β′-AuZn was studied in PBE, where its volume equals 16.1 Å³/atom. Experiment gives it a volume of 15.58 Å³/atom (diffraction).
Within WC, ordered Al0.2Ga0.8As in I-4 is found to have a directionally averaged hole effective mass (harmonic mean) of 0.098 m_0.
TaNb2VO10 in Pm (-1% uniaxial strain along [010]) was studied in r2SCAN, where its volume equals 13.4 Å³/atom.
Within PBE, K2ReF4Cl2 in P4/mmm is found to have a total magnetic moment per atom of 0.39 μ_B/atom.
Pt3Se4Te2 in P-3m1 was studied in PBE+D3(BJ) (remark: doubtful: the k-mesh, or the interpolation on it, may be too coarse), where its mean density of states in a window of roughly ±0.2 eV centred on EF equals 0.308 states/eV per atom.
Within MACE-MPA-0 (machine-learned potential), Mn6RuPd in P-6m2 is found to have a ΔHf of 0.01 eV/atom.
Within r2SCAN, Sr4ZrTi3O12 in Pmmm (+0.5% biaxial strain in the (010) plane) is found to have a calculated energy band gap of 2.44 eV.
Within PET-OMAD-S (machine-learned potential), Ti in P6/mmm (at 8 GPa) is found to have a volume of 15.4 Å³/atom. As measured, Ti (P63/mmc) at ambient pressure has a volume of 17.64 Å³/atom (diffraction).